First-principles data

Crystal; Symmetry; System; experiment; Functional; Result
nickelous oxide (NiO); P63/mmc, hexagonal; transition: Néel; NiO (Fm-3m): Curie-Weiss temperature -1310 K, highest magnon energy 117 meV (roughly, at 78 K, by inelastic neutron scattering, on a crystal with four domains); HSE06 fit to orders; "T_N^MF (HSE06, energy mapping) 416 K; Weiss temperature θ from exchange constants fitted to HSE06 spin-configuration energies -349 K; width of the magnon spectrum from mapping HSE06 energies of magnetic orders onto a spin model 123 meV; magnon velocity from HSE06 energy mapping 36.6 km/s"
(112)-oriented Ba4Mn2TaSbO11F surface; I41md, tetragonal; -; -; r2SCAN; γ_surf 0.9 J m-2
Ti5VNi4; P4/m, tetragonal; -; -; r2SCAN; "shear modulus 56.1 GPa; tensile modulus 150 GPa"
CuPt2ScO6; P2, monoclinic; -; -; r2SCAN; ΔE_f -1.4 eV atom⁻¹
anatase-type ZrO2; I41/amd; -; "ZrO2 (monoclinic, P21/c): shear modulus 96.5 GPa; ZrO2 (phase not stated): Young's modulus 200 GPa (structural ceramic)"; r2SCAN; "shear modulus 39.5 GPa; tensile modulus 111 GPa"
MgZr2Fe2; P4/mbm, tetragonal; double counting: fixed, bands: r2scan, kelvin: 600; -; r²SCAN+DMFT at 600 K with a fixed double counting, paramagnetic; "paramagnetic DMFT band gap 0.0 eV; largest persistent on-site moment along one axis in the paramagnetic DMFT solution 0.71 μB; maximum DMFT instantaneous local moment √⟨m_z²⟩ 1.86 μB"
berlinite (aluminium orthophosphate); P3121, trigonal; -; volume 12.88 Å³/atom (298 K, diffraction); r2SCAN; volume 13 A^3/atom
La3AgO5; P3m1, trigonal; -; -; r2SCAN; "density 6.22 g cm⁻³; energy relative to competing phases 39 meV/atom; atomisation energy per atom 6.28 eV atom⁻¹; electronic DOS g(E_F) 0.14 per eV per atom"
LaLuMn4Ge4; P4/mmm, tetragonal; -; -; r2SCAN; "density 7.36 g cm⁻³; energy relative to competing phases 4 meV/atom; atomisation energy per atom 4.24 eV atom⁻¹; electronic DOS g(E_F) 0.50 per eV per atom"
Mg9CoPd2Au6; P-31m, trigonal; -; -; r2SCAN; bulk modulus B_0 92 GPa
TiTaN; P3m1, trigonal; -; -; r2SCAN; "shear modulus 133 GPa; tensile modulus 339 GPa"
marcasite-type cobalt ditelluride; -; -; -; r²SCAN+D4; bulk modulus B_0 79 GPa
MgFeGe; P4/nmm, tetragonal; j: 0.95, double counting: fixed, bands: r2scan, kelvin: 600; -; r²SCAN+DMFT at 600 K with J = 0.95 eV and a fixed double counting, paramagnetic; "paramagnetic DMFT band gap 0.0 eV; largest persistent on-site moment along one axis in the paramagnetic DMFT solution 0.73 μB; maximum DMFT instantaneous local moment √⟨m_z²⟩ 1.90 μB"
(10-14)-oriented beta-tricalcium dinitride surface; -; -; -; r2SCAN; γ_surf 1.1 J m-2
Mn2VF6; P42/mnm, tetragonal; -; -; r²SCAN+U; ΔE_f -3.0 eV atom⁻¹
VGaSi2; P4/nmm, tetragonal; -; -; r2SCAN; volume 14 A^3/atom